Simulation summary

Formula, Symmetry, Theory, Remark, Cell volume per atom [Å3/atom], experimental value
AlCu, R-3m, DFT-PBEsol, -, 13.3, AlCu (C2/m): volume = 14.03 Å³/atom (diffraction)
PdPt3GeSi3, Pm, PET-OMat-S (machine-learned potential), -, 15.6, -
Zr3CN, R-3, PET-OMat-S (machine-learned potential), -, 15.0, -
Ta3MoWC5, Imm2, DFT-PBEsol, -, 10.7, -
SnGeHfSiO8, Imm2, DFT-PBEsol, -, 10.5, -
CaAu2Cd, Fm-3m, PET-MAD-S 1.6 (machine-learned potential), -, 21.3, -
pyrite-type SnO2, -, DFT-PBEsol, -, 11.2, SnO2 (P42/mnm): volume = 11.92 Å³/atom (diffraction)
TaNbP2, P-6m2, DFT-PBE, -, 16.0, -
BaSr3In4O10, P1, SevenNet-0 (machine-learned potential), -, 16.6, -
YCl3, C2/m, PBE+D3(BJ), -, 30.2, volume = 31.05 Å³/atom (diffraction)
scheelite LuVO4, -, SevenNet-l3i5 (machine-learned potential), -, 11.6, "LuVO4 (I41/amd): volume = 12.80 Å³/atom (298 K, diffraction)"
HfZrO3Te, Pmm2, PET-OMat-S+D3(BJ) (machine-learned potential), doubtful: it relaxed to a cell whose proportions differ from the given one's by over 8%, 17.3, -
ScAl2InO6, Cm, DFT-r2SCAN, -, 11.1, -
L12 NbRu3, Pm-3m, DFT-PBE, -, 14.7, -
In5Sb2As3, C2, PET-MAD-S 1.6 (machine-learned potential), -, 30.9, -
2H-MoTe2, -, r²SCAN+rVV10, -, 25.8, volume = 24.96 Å³/atom (diffraction)
CdZnTe2, P3m1, DFT-PBEsol, -, 30.7, -
body-centered cubic Au, -, PET-OMat-S (machine-learned potential), -, 18.0, "Au (Fm-3m): volume = 16.88 Å³/atom (293 K, diffraction)"
SnPbSi2Ge4, Cm, PET-OMAD-S (machine-learned potential), -, 25.2, -
InAl4P3As2, R3m, PET-OMat-S (machine-learned potential), -, 23.0, -
KNi2Se2, I4/mmm, DFT-PBEsol, -, 19.2, volume = 20.49 Å³/atom (diffraction)
WMoS2Se2, Cm, r²SCAN+D3(BJ), -, 19.1, -
Cd2SSe, P-4m2, PBE+D3(BJ), -, 26.9, -
Mg2Al3InS8, R-3m, PET-OMAD-S (machine-learned potential), -, 19.5, -